At the MACE-MPA-0 (machine-learned potential) level, GaZnCuIr [I-4m2, #119] shows an elastic stiffness constant C44 of 65.08 GPa, a Poisson's ratio (Voigt–Reuss–Hill average) of 0.360, a longitudinal wave velocity of the polycrystalline aggregate of 4.402 km/s, a transverse sound velocity vt of the polycrystalline aggregate of 2.057 km/s and a θD^el of 288.1 K. At the HSE06+D3 level, H4NI [P4/nmm] shows a calculated maximum gap around the Fermi energy of 4.811 eV and a calculated E_LUMO − E_HOMO of 4.811 eV. At the r2SCAN level, the (010) surface of gamma-CsPbI3 [Pnma] (9.5 Å film) shows a surface energy per unit area of 0.16 J/m^2. According to optB86b-vdW, the (110) facet of ZnIrScY [F-43m, #216] (9.5 Å thick film) (remark: doubtful: it includes the strain energy of another functional's geometry) has a surface energy per unit area of 1.35 J/m^2. According to LDA, BaAu2Si [I41/amd] (remark: doubtful: it includes the strain energy of another functional's geometry) has a ΔEf of -0.47 eV/atom. At the HSE06 level, Cs2NiCl5 [I4mm] shows a calculated E_gap of 1.83 eV. At the MS0 level, the (100) facet of CuLi4NCl2 [Immm, #71] (9.0 Å thick film) shows a calculated E_gap of 0.00 eV. At the r2SCAN level, Ag replacing Mg in In5NiMg [P4/mmm, #123] (1/4 substitution) shows an average DOS within approximately ±0.4 eV of the Fermi level of 0.413 states/eV per atom. According to HSE06, Cl substituting for S in KNa2PO3S [Cm] (1 in 4) has an energy of substitution of 0.95 eV. At the PBEsol level, Pt7Rh3 [C2/m, #12] shows a bulk modulus B0 of 291 GPa. According to SevenNet-l3i5 (machine-learned potential), Sn2Pd4Ca3 [C2/m, #12] has a ΔEf of -0.77 eV/atom. According to SG4, Sn4AuNi2 [R-3m, #166] has an average DOS within approximately ±0.2 eV of the Fermi level of 0.383 states/eV per atom. At the PBEsol level, InZnSr4 [P4/mmm, #123] shows an average DOS within approximately ±0.4 eV of the Fermi level of 0.795 states/eV per atom. At the r2SCAN level, neutral Tl on the At site in TlAt [Fm-3m, #225] (simulation box of 32 atoms) (remark: doubtful: the cell's symmetry or starting geometry may have kept it from a lower structure) shows an average outward movement of the atoms coordinating the defect site of -0.072 angstrom and a largest displacement of a host atom of 0.072 angstrom. At the PBEsol level, TiNbCo4Al2 [P4/mmm] shows a density of 7.221 g/cm3, an average nearest-neighbor distance of 2.520 angstrom, an average bond length from Ti to its 8 closest atoms of 2.516 angstrom and an average bond length from Nb to its 8 closest atoms of 2.532 angstrom. According to HSE06+D3(BJ), a two-dimensional (2D) nanosheet of TaSe2 [R-3m, #166] (3-layer slab) has a calculated E_gap of 0.00 eV. When bulk TaSe2 (phase not stated) is measured, the band gap is 0 eV (a metal, no gap). At the PBEsol level, I replacing Se in Cu3AsSe4 [I-42m, #121] (1/16 substitution) shows an energy of substitution of 0.19 eV. At the rMS-RPBEl level, Al substituting for In (site 6 of 6) in In6GaAs7 [Cm] (1 in 18) (remark: doubtful: it includes the strain energy of another functional's geometry) shows an energy of substitution of -0.52 eV. According to rMS-RPBEl, a (0001) thin film of Al2YbGe2 (approx. thickness 14 Å, In instead of the outermost Al) has a work function φ of 3.53 eV. At the MACE-MPA-0+D3(BJ) (machine-learned potential) level, GaIn5Se3S3 [Cm, #8] (remark: without LO-TO splitting) shows a top zone-centre optical mode of 293 cm-1. At the PET-OMat-S (machine-learned potential) level, As replacing Sb (4-fold site) in Pd2BaSb2 [P4/nmm, #129] (1/12 substitution) shows an energy of substitution of 0.09 eV. According to TM, a neutral Ge vacancy in Hf2GeSb [P63/mmc] (32-atom cell) has an average DOS within approximately ±0.4 eV of the Fermi level of 0.509 states/eV per atom. At the PBEsol level, a neutral O vacancy in ZnO [Pbca] (32-atom cell) shows a calculated maximum gap around the Fermi energy of 1.820 eV and a calculated E_LUMO − E_HOMO of 1.820 eV. When undoped ZnO (P63mc) is measured, the band gap is 3.37 eV (powder, 10 K, photoluminescence). According to PBEsol+DMFT, Al2Fe [Fd-3m, #227] has a max. long-lived d moment (PM state) of 0.331 μ_B and a largest instantaneous d-electron local moment of 1.690 μ_B. At the PBEsol level, the (110) facet of Au5Y4La [P4/mmm, #123] (5.0 Å thick film) shows a surface energy per unit area of 1.03 J/m^2. At the r²SCAN+rVV10 level, a neutral vacant Cr site in CrTiC [R3m, #160] (simulation box of 36 atoms) shows an average DOS within approximately ±0.4 eV of the Fermi level of 0.745 states/eV per atom. According to OFR2, Sc2Ge2Se5 [Cm, #8] has a calculated E_gap of 1.03 eV. At the rev-vdW-DF2 level, a neutral vacant Se site (next to 2 Bi and 1 In) in InBi2Se4Cl [C2/m, #12] (24-atom cell, chemical potentials of the pure elements) (remark: doubtful: it includes the strain energy of another functional's geometry) shows an energy of formation of 1.79 eV. At the HSE06@PBE level, delta-GaSe [P63mc] shows a calculated smallest valence-to-conduction band gap at the same k-point of 1.698 eV. Experiment gives GaSe (P63mc) a band gap of 3.0 eV (film, 2 layers, 77 K, scanning tunnelling spectroscopy). At the LDA level, the (100) facet of TiHf2C2 [C2/m, #12] (9.5 Å thick film) shows a work function φ of 3.41 eV. At the rev-vdW-DF2 level, neutral interstitial F in Cd2PbSe3 [C2/c, #15] (simulation box of 36 atoms) shows a calculated E_LUMO − E_HOMO of 0.000 eV. According to HSE06, a neutral S vacancy (next to 3 Pb) in PbSnS2 [P3m1] (36-atom cell, from the pure elements) (remark: doubtful: it includes the strain energy of another functional's geometry) has an energy of formation of 2.19 eV.